Calculations on HfSi₅N₈ [Pm] with SevenNet-l3i5 (machine-learned potential) yield a volume of 12 Å³/atom. With PET-OMAD-S (machine-learned potential), we obtain for SnPb₃Te₄ [P4/mmm] a volume of 33 Å³/atom. With r²SCAN+D3(BJ), we obtain for InB₃N₂P₂ [Cm] a volume of 13 Å³/atom. With EAM (force field), we obtain for Ni₂Pt₂Fe [Imm2] a volume of 12 Å³/atom. With WC, we obtain for ordered Sn₀.₂₅Ge₀.₇₅Se [C2/m] (-0.5% isotropic strain within the (001) plane) a volume of 23 Å³/atom. Calculations on ordered In₀.₅Ga₀.₅P₀.₅Sb₀.₂₅As₀.₂₅ [P1] with r2SCAN yield a volume of 26 Å³/atom. Calculations on TiCl₄ [P2/c] with PBE+D3(BJ) yield a volume of 25 Å³/atom. When TiCl4 (P21/c) is measured, the volume is 29.62 Å³/atom (150 K, diffraction). Calculations on VTaB₂ [R3̄m] with PBE yield a volume of 11 Å³/atom. Calculations on PdSe [P4₂/m] (-2% uniaxial deformation along [100]) with PBEsol yield a volume of 19 Å³/atom. Measurements on unstrained PdSe (P42/mbc) find a volume of 19.50 Å³/atom (153 K, diffraction). With MACE-MPA-0 (machine-learned potential), we obtain for Co₆HfGe₄Si₂ [P6̄m2] a volume of 13 Å³/atom. Calculations on TiW4Ru5 [P4/mmm] with revTPSS yield a volume of 14 Å³/atom. Calculations on TaNbS2Se2 [P3m1] with PBE+D3(BJ) yield a volume of 20 Å³/atom.